With HSE06 hybrid DFT, we obtain for Na₃Ba₃Sb₂As in P6̄2m a calculated VBM–CBM gap of 1.25 eV.
Calculations on V₂CTe₂ in P3̄m1 with r2SCAN+rVV10 yield a calculated VBM–CBM gap of 0.00 eV.
With HSE06 hybrid DFT, we obtain for SrCoTeO₆ in C2 a calculated VBM–CBM gap of 3.09 eV.
With HSE06 hybrid DFT, we obtain for perovskite MnVO₃ in Pnma a calculated VBM–CBM gap of 1.53 eV.
Calculations on TlAgSO₄ in P6₃ with r2SCAN meta-GGA yield a calculated VBM–CBM gap of 3.53 eV.
Calculations on Ag₂InSnS₄ in Pmn2₁ with HSE06 hybrid DFT yield a calculated VBM–CBM gap of 0.00 eV.
Calculations on C₁₂H₁₈Au₂CuN₆ in P2₁ with HSE06 hybrid DFT yield a calculated VBM–CBM gap of 3.25 eV.
Calculations on FeMoN₂ in P6₃/mmc with HSE06 hybrid DFT yield a calculated VBM–CBM gap of 0.89 eV.
With HSE06 hybrid DFT, we obtain for KAuTe in P6₃/mmc a calculated VBM–CBM gap of 0.00 eV.
Calculations on RbCrTe2 in P-3m1 with HSE06 hybrid DFT yield a calculated VBM–CBM gap of 0.93 eV.
With HSE06 hybrid DFT, we obtain for RbMgInBr₆ in P3̄1c a calculated VBM–CBM gap of 4.11 eV.
With r2SCAN meta-GGA, we obtain for PuRhAsH in P4/nmm a calculated VBM–CBM gap of 0.00 eV.
With HSE06 hybrid DFT, we obtain for Ga₂Al₂GeO₈ in C2/m a calculated VBM–CBM gap of 4.97 eV.
With r2SCAN meta-GGA, we obtain for TlPd2S3 in P-3m1 a calculated VBM–CBM gap of 0.72 eV.
With HSE06 hybrid DFT, we obtain for RbPb2UBr8 in P2/m a calculated VBM–CBM gap of 2.12 eV.
With HSE06 hybrid DFT, we obtain for Pu2O2Te in I4/mmm a calculated VBM–CBM gap of 1.65 eV.
Calculations on La₂Mn₂O₃Se₂ in I4/mmm with HSE06 hybrid DFT yield a calculated VBM–CBM gap of 2.54 eV. Measurements on it find an optical gap of 1.38 eV (powder, absorption onset).
With HSE06 hybrid DFT, we obtain for Pd₂AuTe₃ in P3̄m1 a calculated VBM–CBM gap of 0.00 eV.
With HSE06 hybrid DFT, we obtain for NH₄CsF₂ in Pnma a calculated VBM–CBM gap of 7.72 eV.
Calculations on Sc₃Zr₃In in P6₃/m with r2SCAN meta-GGA yield a calculated VBM–CBM gap of 0.00 eV.
With r2SCAN meta-GGA, we obtain for Sr₃Ca₂Pt₂ in C2/m a calculated VBM–CBM gap of 0.00 eV.
With HSE06 hybrid DFT, we obtain for RbTbSe2 in R-3m (remark: 4f levels left out) a calculated VBM–CBM gap of 2.69 eV.
With HSE06 hybrid DFT, we obtain for cobalt(II) sulfide in P6₃/m a calculated VBM–CBM gap of 1.55 eV.
With r2SCAN+rVV10, we obtain for CsDy(C₂O₄)(SO₄)·H₂O in P2₁/c (remark: 4f levels left out) a calculated VBM–CBM gap of 3.90 eV.
Calculations on SbAsSe3 in P21/m with HSE06 hybrid DFT yield a calculated VBM–CBM gap of 0.57 eV.
With HSE06 hybrid DFT, we obtain for Cs₂ZrAs₂ in Ibam a calculated VBM–CBM gap of 1.16 eV.
Calculations on Sr8AsP5 in I-4 with HSE06 hybrid DFT yield a calculated VBM–CBM gap of 0.00 eV.
With r2SCAN meta-GGA, we obtain for LaMnSi₂ in Pnma a calculated VBM–CBM gap of 0.00 eV.
With HSE06 hybrid DFT, we obtain for LuCmN₂ in R3̄m a calculated VBM–CBM gap of 0.00 eV.
With HSE06 hybrid DFT, we obtain for RbCu₃Se₂ in P3̄m1 a calculated VBM–CBM gap of 2.29 eV.
Calculations on Ca₂ZnBiSb in Pmmn with HSE06 hybrid DFT yield a calculated VBM–CBM gap of 0.28 eV.
With HSE06 hybrid DFT, we obtain for AsI₃F₆ in P1̄ a calculated VBM–CBM gap of 2.32 eV.